Simulation summary

Formula, Space group, Case, Theory, Remark, Calculated bandgap energy [eV], measured
wurtzite gallium(III) nitride, -, -, AM05, -, 1.87, "band gap = 3.4 eV (wurtzite, at Γ)"
ordered Mg₀.₂Zn₀.₈O, "R3m, #160", +3% biaxial strain in the (0001) plane, TPSS, -, 0.90, "Mg0.2Zn0.8O (wurtzite, P63mc): band gap = 3.58 eV (film, 300 K, UV-Vis transmittance and reflectance)"
bismuth oxysulfide (Bi₂O₂S), "I4/mmm, #139", -, HSEsol, -, 1.44, -
ordered Sb₂Se₁.₅Te₁.₅, "Pm, #6", -, PBEsol0, -, 1.29, Sb2Se1.5Te1.5 (alloy): optical gap = 0.09 eV (optical properties)
zinc-blende boron phosphide, "F4̄3m, #216", "-4.5% biaxial strain in the (111) plane, other dimensions held", GFN1-xTB (tight binding), -, 1.74, "unstrained BP (adamantine, F-43m): band gap = 2.0 eV (300 K)"
zinc telluride (ZnTe), "F4̄3m, #216", -, hybrid DFT (HSE06), -, 2.00, band gap = 2.39 eV (2 K)
cobalt zinc sulfide (CoZnS₂), "Cm, #8", -, DFT (PBEsol), -, 0.00, -
copper gallium aluminum oxide (Cu₂GaAlO₄), "P3̄m1, #164", -, GW (G0W0 from PBE), "doubtful: the step to a band edge, which was taken from another method's bands, may not hold here", 2.52, "CuAl0.5Ga0.5O2 (alloy, R-3m): band gap = 2.84 eV (optical absorption)"
AlGa₃P₃Sb, "Pmm2, #25", -, GW (G0W0 from PBE), -, 1.37, -
NaCl-type thallous bromide, -, on the lattice of TlI, PBEsol0, -, 3.73, unstrained TlBr (Pm-3m): band gap = 2.7 eV
alpha-tungsten, -, -0.75% biaxial strain in the (110) plane, PW91, -, 0.00, "unstrained W (Im-3m): band gap = 0 eV (a metal, no gap)"
lanthanum tantalum niobium oxide (La₂TaNbO₈), "P2, #3", -, hybrid DFT (HSE06), -, 5.02, -
barium lead zirconium oxide (BaPbZr₂O₆), "Amm2, #38", +1.2% biaxial strain in the (001) plane, HSE06@PBE, -, 4.77, -
Cd2SSe, Amm2, -, rev-vdW-DF2, -, 0.00, -
Al₂Sc₂InYN₆, "C2, #5", -, GW (G0W0 from PBE), -, 2.65, -
tantalum tungsten vanadium carbide (Ta₃WVC₅), "Imm2, #44", -, SCAN, -, 0.00, -